{"formula": "B2 RhAl", "sg": "Pm-3m", "case": "(110) surface, 8.5 Å film", "xc": "DFT-LDA", "remark": "doubtful: it includes the strain energy of another functional's geometry", "surface energy γ [J/m2]": 2.35}
{"formula": "WSiGe", "sg": "No. 65", "case": "(010) surface, 15.9 Å thick layer", "xc": "GGA-PBE", "calculated energy gap [eV]": 0.00}
{"formula": "brookite titanium dioxide", "case": "Sb_{Ti} defect, sublattice concentration 1/16", "xc": "GGA-PBE", "a-axis length [Å]": 5.205, "cell length b [Å]": 9.287, "unit-cell parameter c [Å]": 5.518, "average distance from the impurity site to the 6 nearest atoms [Å]": 2.023, "ΔV/V (per-atom volumes) [%]": 1.235}
{"formula": "RhCo", "case": "(100) film, about 8 Å thick ({0001} on the underlying hexagonal axes), with Ru for the outermost Co", "xc": "GGA-PBE", "magnetic moment [μB per atom]": 0.45}
{"formula": "ordered GaP0.5As0.5", "sg": "No. 8", "xc": "GGA-PBE", "a-axis length [Å]": 6.890, "cell length b [Å]": 3.979, "unit-cell parameter c [Å]": 6.894, "D_calc [g/cc]": 4.572, "mean nearest-neighbour distance [Å]": 2.412, "P–neighbour distance averaged over the 4 closest atoms [Å]": 2.411}
{"formula": "Cs2NaGaCl6", "sg": "No. 166", "xc": "GGA-PBEsol", "average electron effective mass [m_e]": 0.73}
{"formula": "ZrO2", "sg": "P42/nmc", "case": "(101) surface, 11.8 Å film", "measured": "ZrO2 (tetragonal, P42/nmc): mean surface energy 0.9 J/m² (powder, nanostructure, surface enthalpy, nanocrystalline, area from XRD crystallite size, oxide melt solution calorimetry)", "xc": "GGA-PBEsol", "surface energy γ [J/m2]": 1.17}
{"formula": "corundum-type gallium oxide", "case": "(0001) surface, 9.0 Å thick layer", "xc": "PBEsol+D3", "valence band maximum below the vacuum level [eV]": 6.75}
{"formula": "ilmenite cadmium metastannate", "sg": "No. 148", "case": "(11-20) surface, 5.5 Å thick layer", "xc": "revPBE", "remark": "doubtful: it includes the strain energy of another functional's geometry", "surface energy γ [J/m2]": 0.84}
{"formula": "Al2BP3", "sg": "No. 119", "xc": "PBE+D3", "remark": "doubtful: it includes the strain energy of another functional's geometry", "heat of formation [eV atom⁻¹]": -0.40}
{"formula": "In3GaN3As", "sg": "No. 38", "xc": "GGA-PBEsol", "a-axis length [Å]": 3.644, "cell length b [Å]": 7.246, "unit-cell parameter c [Å]": 10.37, "D_calc [g/cc]": 6.442, "mean nearest-neighbour distance [Å]": 2.123, "In–neighbour distance averaged over the 3 closest atoms [Å]": 2.207}
{"formula": "HgZnSnSe2S2", "sg": "No. 5", "xc": "GGA-PBEsol", "mean atomic volume [Å3/atom]": 25.2}
{"formula": "Y2BiO2", "sg": "No. 139", "xc": "DFT-LDA", "heat of formation [eV atom⁻¹]": -3.00}
{"formula": "SrAg4Sb2", "sg": "No. 166", "case": "(10-10) surface, 5.4 Å thick layer", "xc": "r²SCAN", "surface energy γ [J/m2]": 0.77}
{"formula": "MoVS4", "sg": "Pmma", "case": "sheet, 3 layers", "xc": "r²SCAN", "calculated energy gap [eV]": 0.00}
{"formula": "alpha-germanium telluride", "case": "(11-20) surface, 12.7 Å thick layer", "measured": "GeTe (R3m): electron affinity 4.2 eV (2e+20 carriers per cm³, from Al-Al2O3-GeTe junction, tunnelling)", "xc": "GGA-PBEsol", "CBM depth below vacuum [eV]": 4.14}
{"formula": "1T-vanadium ditelluride", "sg": "No. 164", "case": "2D sheet, 4L", "xc": "PBE+D3(BJ)", "mean nearest-neighbour distance [Å]": 2.674, "geometric thickness (center to center of the outermost atoms) [Å]": 22.74, "average interlayer spacing [Å]": 6.421}
{"formula": "TiPdGe", "sg": "No. 157", "case": "neutral V_{Ge} defect (next to 3 Pd and 6 Ti), 27-atom simulation cell, with respect to the elemental phases", "xc": "PET-OMat-S (machine-learned potential)", "formation enthalpy [eV]": 2.57}
{"formula": "Al2SeS", "sg": "P3m1", "xc": "PBE+D3(BJ)", "heat of formation [eV atom⁻¹]": -0.78}
{"formula": "MgCd3S4", "sg": "Pm-3m", "xc": "r²SCAN", "average electron effective mass [m_e]": 0.23}
{"formula": "Sr2HfZrS5O", "sg": "Cm", "xc": "MACE-MPA-0 (machine-learned potential)", "largest normal-mode wavenumber at the simulation cell's Brillouin-zone center [cm-1]": 539.5}
{"formula": "D022 vanadium trialuminide", "case": "Ta_{V} defect, x_Ta = 20%", "xc": "GGA-PBEsol", "DOS within ~0.4 eV of EF [states/eV per atom]": 0.273}
{"formula": "Ca2NiH4", "sg": "No. 65", "case": "Pb_{Ca} defect, sublattice concentration 1/8", "xc": "GGA-PBE", "remark": "doubtful: it includes the strain energy of another functional's geometry", "substitutional energy [eV]": 1.30}
{"formula": "rock-salt scandium nitride", "sg": "No. 225", "case": "Sn_{Sc} defect, sublattice concentration 1/16", "xc": "GGA-PBE", "DOS within ~0.4 eV of EF [states/eV per atom]": 0.075}
{"formula": "Al3GaO6", "sg": "Cm", "xc": "GGA-PBEsol", "Ga–neighbour distance averaged over the 4 closest atoms [Å]": 1.957, "Al–neighbour distance averaged over the 4 closest atoms [Å]": 1.818}
{"formula": "Nb5Se2S2", "sg": "No. 12", "case": "(001) surface, 6.9 Å thick layer", "xc": "PET-MAD-S 1.6 (machine-learned potential)", "surface energy γ [J/m2]": 0.74}
{"formula": "HfSiC2", "sg": "No. 156", "case": "Ga_{Si} defect (site 1 of 2), sublattice concentration 1/18", "xc": "r²SCAN", "calculated largest energy gap near the Fermi level [eV]": 1.410, "calculated E_gap (HOMO-LUMO) [eV]": 0.000}
{"formula": "rhombohedral germanium selenide", "sg": "No. 160", "case": "(11-20) surface, 15.7 Å thick layer", "measured": "bulk GeSe (Pnma): band gap 1.13 eV (single crystal, room-temperature absorption)", "xc": "HSE06@PBE", "calculated energy gap [eV]": 0.88}
{"formula": "Zn5S3SeTe", "sg": "Imm2", "xc": "Stillinger-Weber (force field)", "mean atomic volume [Å3/atom]": 22.3}
{"formula": "ordered Sc0.25Al0.75N", "sg": "No. 156", "case": "Pb_{Al} defect (site 1 of 3), sublattice concentration 1/12", "xc": "GGA-PBE", "calculated largest energy gap near the Fermi level [eV]": 1.710, "calculated E_gap (HOMO-LUMO) [eV]": 0.000}
{"formula": "Mg3ZnS4", "sg": "P4/mmm", "case": "(110) surface, 12.7 Å film", "xc": "DFT-LDA", "surface energy γ [J/m2]": 0.53}
{"formula": "Sc2AlN3", "sg": "C2/c", "case": "(010) surface, 13.9 Å film", "xc": "GGA-PBEsol", "valence band maximum below the vacuum level [eV]": 3.94}